Computed values

Task: estimate the SG4 result for trigonal RbCaSbI6 (P312, No. 149) (ε_biax = +0.75% in the (0001) plane).
Answer: lowest optical phonon at the zone centre (negative if imaginary) 13.38 cm⁻¹

Task: estimate the HSE06+BSE result for rutile-type ZrO2.
Answer: binding energy of the lowest direct exciton 0.396 eV and refractive index at 589 nm with excitons 2.272
Experiment gives ZrO2 (phase not stated) a refractive index of 2.19 (average index).

Task: estimate the LDA result for tetragonal ScAlGe (I4/mmm, No. 139).
Answer: formation energy -0.67 eV/atom

Q: What does PBEsol give for Cs2LaAgI6 (P-3m1)?
A: The formation energy is -1.47 eV/atom.

Task: estimate the r2SCAN result for rhombohedral YTa3Al8 (R3m, No. 160) (constrained to the YZr3Al8 lattice).
Answer: resistivity at 300 K 105.7 μΩ cm

Task: estimate the r2SCAN result for CaLaCd2 (Fm-3m).
Answer: volume 29.1 Å³/atom

Task: estimate the optB88-vdW result for cubic IrZn2 (Fm-3m, No. 225).
Answer: density of states within about 0.2 eV of the Fermi level 0.336 states/eV per atom and mean Fermi velocity 7.118 10⁵ m/s

Q: What does PET-OMAD-S (machine-learned potential) give for Y2ZnAl3 (P3m1)?
A: The volume is 20.2 Å³/atom.

Task: estimate the MACE-MPA-0 (machine-learned potential) result for cubic Pd3In (Pm-3m, No. 221) (ε_biax = +0.75% in the (111) plane).
Answer: volume 17.0 Å³/atom

Task: estimate the PBEsol result for stannite Cu2HgGeS4 (I-42m, No. 121) (-2.25% uniaxial strain parallel to [110]).
Answer: volume 19.3 Å³/atom
Experiment gives unstrained Cu2HgGeS4 (I-42m) a volume of 19.84 Å³/atom (diffraction).

Q: What does r2SCAN give for NbV3C4 (Pm-3m)?
A: The density of states within about 0.2 eV of the Fermi level is 0.536 states/eV per atom, the shear modulus (Hill average) is 223.4 GPa, the Young's modulus (Hill average) is 541.0 GPa, the elastic constant C11 is 662.5 GPa, the elastic constant C12 is 136.5 GPa and the elastic constant C44 is 200.3 GPa.

Q: What does r2SCAN give for rhombohedral KHBr2 (R-3m, No. 166) (uniaxial ε_[1-100] = -3.6%, ε⊥ = 0) (remark: without LO-TO splitting)?
A: The highest zone-center phonon is 876 cm-1.